Computed values

[rMS-RPBEl] Ta2MoGa (P4/mmm) (remark: doubtful: it includes the strain energy of another functional's geometry): formation energy per atom = -0.19 eV per atom
[HSE06 hybrid DFT] In3GaP2Sb2 (R3m), neutral Ga-on-In antisite (next to 4 P), 32-atom cell, from the pure elements (remark: doubtful: it includes the strain energy of another functional's geometry): formation energy = 0.09 eV
[r2SCAN+rVV10] GaZnScO₄ (Imma, no. 74), cadmium at the gallium position, 1 in 4: total spin moment m_s of the cell = 1 Bohr magnetons, max. atomic spin moment m_s = 0.161 Bohr magnetons
[HISS] Zr5Te4 (I4/m), (001) surface, 3.8 Å film (remark: doubtful: the gap is so narrow that the bands may be crossed or inverted): computed smallest direct gap = 0.118 eV
[DFT (PBEsol)] FeB-type manganese monoboride (Pnma, no. 62): volume = 8.1 A^3/atom [experimental value: volume 8.58 Å³/atom (diffraction)]
[DFT (PBEsol)] Ni₃Ge₄ (C2/m, no. 12): volume = 13.9 A^3/atom
[PET-MAD-S 1.6 (machine-learned potential)] Hf2TiInN (P4/mmm), neutral Ti vacancy, 30-atom cell, from the pure elements: formation energy = 1.94 eV
[DFT (PBEsol)] Bi₂Mg₂Sr (P1̄, no. 2), sodium at the strontium position, 1 in 5: ΔE_sub = 1.26 eV
[r2SCAN meta-GGA] Mn₂YPN (Cmcm, no. 63), lanthanum at the yttrium position, 1 in 6 (remark: doubtful: it relaxed to a cell whose proportions differ from the given one's by over 8%): mean density of states in a window of roughly ±0.4 eV centred on E_F = 0.454 states/eV per atom, near-E_F spin polarization = 8.91 %, total spin moment m_s of the cell = 31.67 Bohr magnetons, max. atomic spin moment m_s = 2.510 Bohr magnetons
[PET-OMat-S (machine-learned potential)] ordered In₀.₃₇₅Ga₀.₆₂₅Sb (P3m1, no. 156), neutral antimony vacancy (site 8 of 8), 48-atom cell, from the pure elements: formation energy = 1.66 eV
[r2SCAN meta-GGA] ZrTaC (C2/m): formation energy per atom = -0.70 eV per atom
[HSE06 hybrid DFT] Al₅Co₄Ta (P4/mmm, no. 123): mean density of states in a window of roughly ±0.2 eV centred on E_F = 0.262 states/eV per atom
[HSE06 hybrid DFT] K₅HBr₄ (I4/mmm, no. 139): computed largest E_g near the Fermi energy = 4.176 eV, computed energy separation between the highest filled and lowest empty states = 4.176 eV
[DFT (PBEsol)] Rh₄Ir (R3̄m, no. 166), palladium at the rhodium position (next to 3 Ir and 9 Rh), 1 in 28: ΔE_sub = 0.34 eV
[r2SCAN meta-GGA] Pt4Cu2Al9 (P-1), neutral Al-on-Cu antisite, 30-atom cell: average displacement of first-nearest-neighbor atoms away from the defect site = 0.048 Å, largest atomic shift in the host crystal = 0.117 Å
[DFT (PBEsol)] (100) SnMg₃Se₄ surface (I4̄2m, no. 121), 6.1 Å film: conduction band minimum below the vacuum level = 4.11 eV
[r2SCAN meta-GGA] AgCu4Al2 (I4/mmm), (100) surface, 7.5 Å film: computed bandgap = 0.00 eV
[MACE-MPA-0 (machine-learned potential)] Sr2IrCdIn (Cm): incompressibility = 36 GPa
[HSE06 hybrid DFT] MgHfCu4 (F-43m), Pt substituting for Cu, 1 in 16 (remark: doubtful: it includes the strain energy of another functional's geometry): ΔE_sub = -1.70 eV
[MGGAC] (100) ZrCaP surface (P4/nmm, no. 129), 18.5 Å film: vacuum work function = 3.62 eV
[r2SCAN+SOC] SrTiO₃ (STO) (R3̄c, no. 167), neutral titanium vacancy, 40-atom cell (remark: doubtful: the moment doesn't fit the electron count, so bands are partly filled on this k-mesh): computed largest E_g near the Fermi energy = 1.743 eV, computed energy separation between the highest filled and lowest empty states = 0.000 eV [experimental value: undoped SrTiO3 (perovskite): band gap 3.2 eV (approximate value)]
[r2SCAN meta-GGA] MgLaPd4In2 (R-3m): unit-cell parameter a = 4.551 Å, c-axis lattice parameter = 26.16 Å
[HSE06 hybrid DFT] CoRuHfSc (F4̄3m, no. 216), nickel at the cobalt position, 1 in 8: near-E_F spin polarization = 12.87 %, max. atomic spin moment m_s = 1.595 Bohr magnetons
[DFT-LDA] Rh₂Mn₃Se₈ (C2/m, no. 12), molybdenum at the manganese position (site 1 of 2), 1 in 6 (remark: not the ground state; doubtful: it includes the strain energy of another functional's geometry): ΔE_sub = 0.97 eV
[HSE06 hybrid DFT] Ag2HgSI2 (Cmc21), (100) surface, 6.8 Å film: computed smallest direct gap = 2.588 eV
[HSE06 hybrid DFT] LaIr2SnSb (Cmme), Ga substituting for Sn, 1 in 6: ΔE_sub = -0.14 eV
[r2SCAN+rVV10] SrLaNiO4 (Cmcm): mean density of states in a window of roughly ±0.4 eV centred on E_F = 0.157 states/eV per atom
[HSE06 hybrid DFT] Sn₃Pb₄Se₇ (C2/m, no. 12), indium at the lead position (site 2 of 2), 1 in 12: computed largest E_g near the Fermi energy = 0.253 eV, computed energy separation between the highest filled and lowest empty states = 0.000 eV
[PET-MAD-S 1.6+D3(BJ) (machine-learned potential)] (112̄0) ZnHgMg₂S₄ surface (P3m1, no. 156), 9.9 Å film: surface formation energy = 0.60 J/m2
[SevenNet-0 (machine-learned potential)] ZnCaO₂ (Pnma, no. 62), lutetium at the calcium position, 1 in 8: ΔE_sub = -0.89 eV
[DFT (PBEsol)] (110) Ta₂TiTe₄ surface (C2/m, no. 12), 10.4 Å film: vacuum work function = 4.47 eV
[HSE06 hybrid DFT] Au2Zn2In (I4/mmm), Sn substituting for In, 1 in 5: ΔE_sub = 0.14 eV